DFT results

| Formula | Symmetry | Case | Theory | Volume per atom [Å3/atom] | experimental value |
|---|---|---|---|---|---|
| FeSi-type OsSi | P213 | - | r²SCAN | 13.5 | volume = 13.22 Å³/atom (diffraction) |
| YHg | #221 | - | GGA-PBEsol | 24.6 | volume = 24.96 Å³/atom (diffraction) |
| WMoSe₄ | #187 | biaxial ε∥ = +1.5%, (0001) plane | GFN1-xTB (tight binding) | 19.9 | - |
| K₆ZnS₄ | #186 | [112̄0] axis strained uniaxially by +0.75% | GGA-PBE | 29.8 | - |